Simulation summary

formula & space group & method & cell volume per atom [Å³/atom] & observed \\
\hline
Co3 Fe3 Ga6 Zr1 & P-1 & r2SCAN meta-GGA & 14 & - \\
Hf1 Nb1 Sn1 & I4/mmm & r2SCAN meta-GGA & 21 & - \\
Pd1 Sn1 & Pnma & r2SCAN meta-GGA & 19 & volume = 18.74 Å³/atom (diffraction) \\
Li2 O3 Ru1 & P2₁/m & r2SCAN meta-GGA & 9 & - \\
Ca3 Pd1 & Pnma & r2SCAN meta-GGA & 31 & - \\
Pd2 Sr1 Zn3 & P6/mmm & r2SCAN meta-GGA & 18 & - \\
AlB2-type TiB₂ & - & r2SCAN meta-GGA & 9 & volume = 8.55 Å³/atom (diffraction) \\
Si1 W2 & I4/mcm & r2SCAN meta-GGA & 14 & - \\
CaLaCrVO6 & Pc & r²SCAN+rVV10 & 11 & - \\
RhPdSb & P4/nmm & r2SCAN meta-GGA & 18 & - \\
Al1 K1 O3 Rb2 & Cmme & r2SCAN meta-GGA & 18 & - \\
Ca1 Cr1 F6 & R-3 & r²SCAN+U & 14 & volume = 14.54 Å³/atom (diffraction) \\
Al1 Fe1 Y1 & Imma & r2SCAN meta-GGA & 19 & - \\
Li2 Te1 & P6₃/mmc & r2SCAN meta-GGA & 21 & Li2 Te1 (Fm-3m): volume = 22.93 Å³/atom (diffraction) \\
Rh2 Sc3 Si3 & Cmcm & r2SCAN meta-GGA & 17 & - \\
1T-NbTe₂ & P-3m1 & r²SCAN+rVV10 & 27 & NbTe2 (C2/m): volume = 26.20 Å³/atom (diffraction) \\